At the DFT (r2SCAN) level, ordered W0.5Mo0.5 [Cmmm] (remark: doubtful: it includes the strain energy of another functional's geometry) shows a heat of formation of 0.0 eV/atom.

At the DFT-LDA level, YF3 [Fm-3m] (same cell size and shape as BiF3) shows a hole effective mass m_h* harmonically averaged over directions of 2.507 m0.

At the DFT (PBEsol) level, YScAl2N4 [R-3m] shows a heat of formation of -1.5 eV/atom.

At the DFT (PBE) level, Zr2CrB2 [P4/mbm] (spins ferromagnetic) shows a density of states N(E) averaged over approximately E_F ± 0.2 eV of 0.733 states/eV per atom, a spin polarization near E_F of -47.34 % and a largest on-site spin moment of 0.975 μ_B.

At the PET-OMAD-S (machine-learned potential) level, ScGaGe [P63/mmc] shows a heat of formation of -0.5 eV/atom.

At the PBE+D3(BJ) level, Na4AuCuP2 [C2/m] (remark: doubtful) shows an electron effective mass of 0.20 m0.

At the DFT (PBE) level, ordered Mg0.5Cd0.5PbO2 [Pm] ([001]–[010] shear strain: +3.6%) shows an average nearest-neighbor distance of 2.104 angstrom, a minimum first-shell distance around O of 1.941 angstrom and a longest O bond length in the first coordination shell of 2.371 angstrom.

According to r2SCAN+rVV10, SnBr2 [Pnma] has an electron effective mass of 0.74 m0.

At the DFT (PBEsol) level, cubic BaSnO3 [Pm-3m] (-1% uniaxial strain parallel to [111]) shows a calculated min. direct gap of 1.284 eV. Experimentally, unstrained BaSnO3 (cubic perovskite, Pm-3m) has a smallest direct gap of 3.57 eV (single crystal, 300 K, STEM-EELS).

At the PET-OMAD-S (machine-learned potential) level, CoIrNi2Si8 [R-3m] (+2% uniaxial strain along [0001]) shows a volume of 14 Å^3/atom.

At the DFT (PBEsol) level, MnFeCo2Ni4 [Pmm2] (+1.5% biaxial strain in the (001) plane) shows a density of states N(E) averaged over approximately E_F ± 0.2 eV of 1.039 states/eV per atom, a spin polarization near E_F of -10.20 %, a largest on-site spin moment of 2.806 μ_B, an elastic strain energy of 3.610 meV/atom and an average in-plane normal stress (+ tensile, − compressive) of 3.389 GPa.

According to DFT (PBEsol), Hg2Cd2S3Se [P3m1] has a K_0 of 58 GPa.

According to BLYP, ReO3-type WO3 ((001) in-plane biaxial strain of +1.5%) has a volume of 15 Å^3/atom. In the lab, unstrained WO3 (P21/c) shows a volume of 13.22 Å³/atom (diffraction).

At the PBEsol0 level, WSTe [P-6m2] (+3.6% uniaxial strain parallel to [11-20]) (remark: doubtful: it includes the strain energy of another functional's geometry) shows an elastic strain energy of 19.03 meV/atom.

At the HSE06@PBE level, CsH2SbO4 [P21] (-2.25% biaxial strain in the (001) plane, other dimensions held) shows a calculated band gap of 4.5 eV.

At the DFT (PBE) level, La2FeNiGa4 [Amm2] (+3.6% biaxial (001) strain at constant perpendicular cell length) shows a density of states N(E) averaged over approximately E_F ± 0.2 eV of 0.753 states/eV per atom, a spin polarization near E_F of -3.14 %, a largest on-site spin moment of 2.176 μ_B, an elastic strain energy of 24.60 meV/atom and an average in-plane normal stress (+ tensile, − compressive) of 5.202 GPa.

According to TPSS, TaCrP8 [C2] has a calculated band gap of 0.0 eV.

At the HSE06@PBE level, LaYAl2O6 [I-42m] (+1.6% uniaxial strain parallel to [100]) shows a calculated min. direct gap of 5.478 eV.

At the DFT (PBE) level, CdZn2In2O6 [R3m] (remark: doubtful: it includes the strain energy of another functional's geometry) shows a heat of formation of -1.4 eV/atom.

According to PET-OMat-S (machine-learned potential), AgCu2Al [P-6m2] has an elastic tensor component C44 of 37.08 GPa, a ν_VRH of 0.340, an aggregate compressional wave velocity V_P of 4.586 km s⁻¹, a polycrystalline transverse sound velocity of 2.257 km s⁻¹ and an elastic Debye temperature θ_D of 311.3 K.

At the DFT (PBE) level, ReSTe [P-6m2] shows a density of states N(E) averaged over approximately E_F ± 0.2 eV of 0.879 states/eV per atom.

According to PBE+U, Gd6Rh7Ga8Sn8 [Fm-3m] has a lattice parameter along the a axis of 13.24 angstrom.

At the DFT (PBEsol) level, a 2D form of Ge2In2S5 shows a conduction band minimum below the vacuum level of 5.3 eV.

According to MACE-MPA-0 (machine-learned potential), Cd2Ta2O7 [Fd-3m] (+1% uniaxial strain parallel to [110]) has an elastic strain energy of 0.885 meV/atom and an applied uniaxial stress (σ > 0 for tension) of 2.129 GPa.

According to DFT (PBE), TlNaI2 [P4/mmm] has a volume of 37 Å^3/atom.

According to DFT (PBE), ordered Ta0.5Nb0.5Ru [Pmmm] has a heat of formation of -0.3 eV/atom.

At the PET-OMat-S (machine-learned potential) level, ScSbGe2Te2 [P4mm] shows a heat of formation of -0.3 eV/atom.

At the PET-OMAD-S (machine-learned potential) level, a 2D form of MoReS4 shows a heat of formation of -0.7 eV/atom.

According to GFN1-xTB (tight binding), a 2D form of ordered MoSe0.5S1.5 (under an in-plane biaxial strain of -0.8%) has a lowest zone-center optical phonon frequency (negative if imaginary) of 108.5 cm^-1.

According to DFT (PBEsol), CoCu [P-6m2] ((10-10) in-plane biaxial strain of +0.75%) has a density of states N(E) averaged over approximately E_F ± 0.2 eV of 1.029 states/eV per atom, an average electron speed at the Fermi level of 3.115 10⁵ m/s, a spin polarization near E_F of -65.61 %, a largest on-site spin moment of 1.575 μ_B, an elastic strain energy of 0.881 meV/atom and an average in-plane normal stress (+ tensile, − compressive) of 2.351 GPa.

According to DFT (PBE), Zn2GeP2Br2 [C2] has a volume of 26 Å^3/atom.

At the PET-OMat-S (machine-learned potential) level, CoPt5GeSi5 [Pm] shows a volume of 15 Å^3/atom.